Sc2GeO [P6_3/mmc, No. 194] by DFT (LDA) → formation energy -2.08 eV atom⁻¹
BaSrNF [R3m, No. 160] by DFT-r2SCAN → formation energy -2.04 eV atom⁻¹
BeCdSi2Bi4 [I-4, No. 82] by DFT-r2SCAN → formation energy 0.27 eV atom⁻¹
Ba2N2Te [C2/m, No. 12] by DFT-r2SCAN → formation energy -1.16 eV atom⁻¹
AgNaSn2I6 [R3] by SCAN+rVV10 (remark: doubtful: it includes the strain energy of another functional's geometry) → formation energy -0.80 eV atom⁻¹
Zr2RuSi2 [Immm, No. 71] by DFT-PBEsol → formation energy -0.97 eV atom⁻¹
PtSn [Pnma, No. 62] by rMS-RPBEl → formation energy -0.55 eV atom⁻¹; vs expt.: PtSn (P63/mmc): formation enthalpy = -117 kJ/mol (give or take 0.022, at 298 K, by direct calorimetry)
HfTiAu2 [P4mm, No. 99] by MACE-MPA-0 (machine-learned potential) → formation energy -0.48 eV atom⁻¹
HfNbSe2Te2 [P-3m1, No. 164] by r²SCAN+D3(BJ) → formation energy -0.89 eV atom⁻¹
Li2TeI6 [P-31m] by rVV10 → formation energy -0.97 eV atom⁻¹
Cr2MoCo [Fm-3m, No. 225] by SCAN+rVV10 (remark: doubtful: it includes the strain energy of another functional's geometry) → formation energy 0.26 eV atom⁻¹
Y2Rh [Fm-3m] by SevenNet-0 (machine-learned potential) → formation energy -0.58 eV atom⁻¹